Simulation summary

We ran PBEsol on ZnB2CSi (Pmn21) (-1.2% strain applied along the [100] axis) and found that its calculated band gap is 0.00 eV.
When HgZnSe2 (P3m1) (+1% biaxial strain in the (0001) plane) is calculated with HSE06, the calculated band gap is 0.65 eV.
When CsRbGe2Br6 (Pm) is calculated with LDA, the calculated band gap is 2.98 eV.
We ran LDA on InS (C2/m) and found that its calculated band gap is 0.63 eV. Measurements on InS (orthorhombic, Pnnm) find a band gap of 2.11 eV (single crystal, 10 K, optical absorption).
We ran HSE06@PBE on zirconium silicate (P-421m) and found that its calculated band gap is 4.76 eV. Measurements on ZrSiO4 (phase not stated) find a band gap of 6.5 eV (approximate).
When cubic barium titanate (Pm-3m) (applied [110]–[001] shear of +5.4%) is calculated with HSE03, the calculated band gap is 2.78 eV. Experimentally, unstrained BaTiO3 (Pm-3m) has a band gap of 3.41 eV (thermal gap from high-temperature equilibrium conductivity (above 600 C), conductivity minimum vs PO2).
When HfGe2Si3N8 (Pm) ((100)-plane biaxial strain: +0.8%) is calculated with r²SCAN, the calculated band gap is 3.18 eV.
When In2Ga2SeTe3 (Pmm2) (applied [001]–[100] shear of +3%) is calculated with r²SCAN, the calculated band gap is 0.00 eV.
When pyrophanite (manganese titanate) (R-3) (applied [1-100]–[11-20] shear of +2.25%) is calculated with PBE, the calculated band gap is 1.31 eV.
When HfV3O8 (C2/m) is calculated with r²SCAN, the calculated band gap is 0.00 eV.
We ran HSE06@PBE on MgBe2N2 (P-3m1) and found that its calculated band gap is 5.56 eV.
When thallium calcium chloride (Pm-3m) is calculated with HSE06, the calculated band gap is 5.05 eV.
When SnGe6Si (R3m) is calculated with PBEsol, the calculated band gap is 0.00 eV.
When CsSb2Se4 (P-1) ((001)-plane biaxial strain: +3%) is calculated with LDA, the calculated band gap is 0.89 eV.
We ran r²SCAN on K4NaCl5 (R-3m) ((0001)-plane biaxial strain: +1.2%) and found that its calculated band gap is 5.54 eV.
When GeSi3 (Pmc21) (applied [001]–[100] shear of +6.75%) is calculated with WC, the calculated band gap is 0.00 eV.